First-principles data

vdW-DF-C09 run on tetragonal ordered In0.5Ga0.5O [P4mm] (remark: doubtful: it relaxed to a cell whose proportions differ from the given one's by over 8%) finished: E_form = -1.15 eV/atom
DFT (PBE) run on orthorhombic InAuO [Cmme], at 6 GPa finished: atomic volume = 18.8 Å³/atom
DFT (PBE) run on MgGeN2 [R3m], at 5 GPa finished: lowest optical-branch frequency at the BZ center (negative for an imaginary mode) = 150.1 cm⁻¹
DFT (LDA) run on tetragonal Ga3PAs2 [I-4m2] finished: electron effective mass m* = 0.05 m₀
CHGNet 0.3.0 (machine-learned potential) run on YBa2TaO6 [P4/mmm], at 12 GPa finished: atomic volume = 14.6 Å³/atom
DFT (LDA) run on cubic K2SeBr6 (potassium hexabromoselenate) [Fm-3m] finished: atomic volume = 29.0 Å³/atom [experiment: volume = 30.91 Å³/atom (diffraction)]
DFT (PBEsol) run on ScInAl2N4 [P2/m] finished: static dielectric constant ε_0 = 32.5
DFT (LDA) run on trigonal MgCd2CoO4 [P3m1] (remark: not the ground state) finished: net magnetization = 0.38 μB/atom
rev-vdW-DF2 run on hexagonal WCrSe4 [P-6m2] finished: calculated E_g^dir = 0.438 eV
DFT (PBE) run on monoclinic YSc2In2N5 [Cm], -2% biaxial strain in the (001) plane finished: direction-averaged in-plane stress σ_ip (positive for tension) = -7.376 GPa
DFT (PBE) run on trigonal CdMgSSe [P3m1] finished: calculated E_gap = 1.39 eV
DFT (PBE) run on chalcopyrite CuGaTe2 [I-42d] finished: lowest optical-branch frequency at the BZ center (negative for an imaginary mode) = 56.04 cm⁻¹
rigid-ion Morse (force field) run on hexagonal LiScO2 (lithium scandate) [P-6m2] finished: incompressibility = 163 GPa
DFT (PBE) run on orthorhombic ordered Ta0.5Nb0.5N [Pmm2], Pmm2 order with 50% unlike pairs finished: atomic volume = 10.9 Å³/atom
r²SCAN+D3(BJ) run on monoclinic ordered MoSe0.75S1.25 [Cm] (remark: doubtful) finished: electron effective mass m* = 0.67 m₀
hybrid DFT (HSE06) run on BaMnO3 [R3m] finished: largest atomic spin magnetic moment = 2.912 Bohr magnetons [experiment: BaMnO3 (hexagonal, P63/mmc): ordered moment = 3 μB (for Mn, 1.8 K)]
DFT (LDA) run on ReSSe, 2D sheet, on the lattice of WSSe (remark: doubtful) finished: electron work function = 4.49 eV
SevenNet-l3i5 (machine-learned potential) run on hexagonal ZrCrN2 [P-6] finished: Hill-averaged shear modulus G_H = 40.48 GPa, isotropic Young's modulus in the Voigt–Reuss–Hill (VRH) scheme = 114.7 GPa, second-order elastic constant C11 = 325.0 GPa, second-order elastic constant C12 = 247.9 GPa, second-order elastic constant C13 = 126.1 GPa, second-order elastic constant C33 = 423.3 GPa
DFT (PBEsol) run on orthorhombic AuGa4 [Ccce] finished: unit-cell edge length a = 5.532 angstrom, b-axis length = 11.68 angstrom, lattice parameter c = 5.674 angstrom, ρ_calc = 8.620 g/cm3, ⟨d_NN⟩ = 2.625 angstrom
PET-MAD-S 1.6 (machine-learned potential) run on orthorhombic Ta3VS10 [Amm2] finished: lowest optical-branch frequency at the BZ center (negative for an imaginary mode) = -62.40 cm⁻¹
rev-vdW-DF2 run on CuGaO2 [Cmc21] finished: E_form = -1.20 eV/atom
DFT (PBE) run on orthorhombic PdAuSn8 [C222], +2% biaxial strain in the (001) plane finished: direction-averaged in-plane stress σ_ip (positive for tension) = 1.223 GPa
DFT (PBEsol) run on monoclinic hafnium molybdate [C2/c], +1% biaxial strain in the (001) plane finished: strain-induced change in total energy = 1.336 meV per atom, direction-averaged in-plane stress σ_ip (positive for tension) = 1.960 GPa
DFT (PBEsol) run on hexagonal HfN (hafnium nitride) [P6_3/mmc] (remark: doubtful) finished: average Fermi velocity = 6.654 10⁵ m/s